r2SCAN+U run on CrO7SbY2 (Imma, #74) (remark: the magnetic order is undecided) finished: max. atomic moment = 2.48 Bohr magnetons, μ_0M_s = 0.26 T, energetic preference for ferromagnetism over the lowest-lying alternative ordering = 0.0 meV per magnetic atom; vs experimental value: CrO7SbY2 (pyrochlore, Cr/Sb disordered, Fd-3m): saturation moment per atom 0.2355 μB (powder, in a saturating field, SQUID magnetometry)
DFT-r2SCAN run on Co5Fe3 (P4/mmm, #123) finished: bulk modulus B0 = 199 GPa
DFT-r2SCAN run on Ni5SnZn2 (I4/mmm, #139) finished: D_calc = 9.35 g/cm3, decomposition energy ΔEd (compound minus competing phases) = 22 meV/atom, cohesive energy = 3.86 eV per atom, Fermi-level density of states = 0.46 per eV per atom
linear response in r2SCAN run on La12Ni6Zn (Im-3, #204) finished: electron-phonon coupling constant = 1.11
r2SCAN+rVV10 run on Sr2Au9Zn3 (C222), (001) surface finished: surface formation energy = 0.98 J/m^2
DFT-HSE06 run on LaSbTe (Pnma, #62) finished: theoretical bandgap energy = 0.44 eV
r2SCAN+rVV10 run on Cu(NH3)Cl (I213), (111) surface finished: surface formation energy = 0.25 J/m^2
DFT-r2SCAN run on Au7Rb4Sn2 (R-3m, #166) finished: Ep,mid/Ep,max of the three principal plasma energies = 0.74, α_sol (flat surface) = 58 %, visible light transmission (VLT) at 10 nm film thickness = 37 %, plasmonic quality factor −ε1/ε2 at 633 nm = 0.00, reflectance at 633 nm = 34 %, reflectance contrast between polarisations at 633 nm = 9 points
DFT-r2SCAN run on gadolinium zirconate pyrochlore(111) surface finished: surface formation energy = 1.06 J/m^2
DFT-r2SCAN run on BaLaMgO6Ru (F-43m, #216) finished: max. atomic moment = 1.52 Bohr magnetons, μ_0M_s = 0.00 T, energetic preference for ferromagnetism over the lowest-lying alternative ordering = -47 meV per magnetic atom
perturbation theory (r2SCAN) run on HgTe3Zn2 (Cc, #9) finished: ion-clamped dielectric constant passed to AMSET = 9.4
DFT-HSE06 run on Sn3Se3S (P21/m) finished: theoretical bandgap energy = 0.16 eV
r2SCAN+U run on La2Mo3O12 (lanthanum(III) molybdate) (C2/c, #15) finished: 4-phonon to total scattering rate ratio τ_4ph⁻¹/τ_tot⁻¹ for heat-carrying modes (phonon BTE, r2SCAN+U, 300 K) = 16.0 %
r2SCAN, with a whole hole run on CaCrO7P2 (P-1, #2) finished: absorption cross-section at the first O K-edge peak with a full core hole = 1.550 Mb, position of the lowest-energy peak in the oxygen K-edge X-ray absorption spectrum calculated with a full 1s core hole = 536.89 eV, first-inflection energy of the oxygen K absorption edge with a full 1s core hole = 534.3 eV, energy of the strongest O K-edge peak (full core hole) = 536.9 eV
r2SCAN+rVV10 run on BrCrTe(013) surface (Pmmn, #59) finished: electron work function = 5.74 eV
the bands' velocities (r2SCAN, with PBEsol's spin-orbit correction) run on Mg2PtY (Cmcm, #63) finished: ħω_p (r2SCAN, incl. any SOC correction) = 3.24 eV
DD-r2SCANH with spin-orbit coupling run on CdHgMg2S4 (I-42m, #121) finished: DD-r²SCANH direct–fundamental gap difference Eg,dir − Eg = 0.00 eV
r2SCAN+U run on Ni2Mn3O8 (R-3m), temperature: 300 finished: 4-phonon to total scattering rate ratio τ_4ph⁻¹/τ_tot⁻¹ for heat-carrying modes (phonon BTE, r2SCAN+U, 300 K) = 3.6 %, MFP above which phonons contribute half of κL at room temperature from the Boltzmann transport equation with r²SCAN+U = 54.1 nm
DFT-HSE06 run on Bi2Ga4O9 (Pbam, #55) finished: magnetic moment per atom = 0.00 Bohr magnetons per atom
DFT-r2SCAN run on Fe3Ni2(101) surface (I4/mmm, #139) finished: electron work function = 4.17 eV
DFT-r2SCAN run on Ag2CdGeO4 (I-4, #82) finished: cell volume per atom = 14.0 Å3/atom
r2SCAN+rVV10 run on ordered LaTe0.75S0.25 (R-3m, #166) finished: G = 29 GPa, Young's modulus of elasticity = 76 GPa
r2SCAN, from the Fermi surface run on Be4Ru (Cmcm, #63) finished: mean plasma energy ħω_p = 5.73 eV
Boltzmann equation in r2SCAN run on BiCu3Se4 (Cm), temperature: 300 (remark: without scattering by electrons; metallic, and in good metals electrons carry most of the heat; the lattice part leaves out scattering by electrons, so may be too high) finished: average κL (r2SCAN, 300 K) = 1.22 W/m-K, lattice contribution to the thermal conductivity along the least conducting axis at room temperature, calculated by solving the BTE with the r²SCAN functional = 0.74 W/m-K, ratio of maximum to minimum directional lattice thermal conductivity at room temperature from the Boltzmann transport equation with the r2SCAN functional = 1.99
a fit to the RPA's screening (on r2SCAN's bands) run on BaCu2O2 (I41/amd, #141) finished: inverse screening radius = 1.32 Å⁻¹
G0W0@r2SCAN run on GaHf5Sn3 (P63/mcm, #193) finished: quasiparticle band narrowing at the Fermi energy (G₀W₀ on top of r²SCAN) = 1 %, G0W0 occupied bandwidth (r2SCAN starting point) = 10.89 eV, Fermi-level renormalisation factor Z from single-shot GW on r²SCAN = 0.723
DFT-r2SCAN run on CaNbO4(111) surface (P21/c, #14) finished: surface formation energy = 0.81 J/m^2
DFT-r2SCAN run on Cd3HoPb (Cmmm, #65) finished: cell volume per atom = 23.8 Å3/atom
Boltzmann equation in r2SCAN run on Bi2ClNdO4 (P4/mmm, #123) finished: Wigner coherence term as a fraction of the total lattice thermal conductivity at room temperature (r2SCAN, Boltzmann transport) = 3.78 %, ratio of maximum to minimum directional lattice thermal conductivity at room temperature from the Boltzmann transport equation with the r2SCAN functional = 7.25, lattice contribution to the thermal conductivity along the least conducting axis at room temperature, calculated by solving the BTE with the r²SCAN functional = 1.10 W/m-K, mean relative phonon linewidth at room temperature (r2SCAN) = 3.2 %, orientation-averaged phonon thermal conductivity at room temperature from r²SCAN Boltzmann transport calculations = 5.70 W/m-K
r2SCAN+U with independent particles and HSE06's gap, where absorption reaches 1 per μm run on V4O7 (P-1), gap: HSE06, wavelength: 589, thickness: 100 (remark: by direct transitions alone, 0.13 eV above the indirect gap) finished: photon energy at which the absorption coefficient reaches 1 μm⁻¹ = 1.69 eV
DFT-r2SCAN run on HgZnSi2P4 (I-4) finished: κL along the highest-κ direction at room temperature (r2SCAN, BTE) = 8.84 W/m-K
DFT-r2SCAN run on Mn3Co4Si (R-3m) finished: ΔEf = -0.30 eV per atom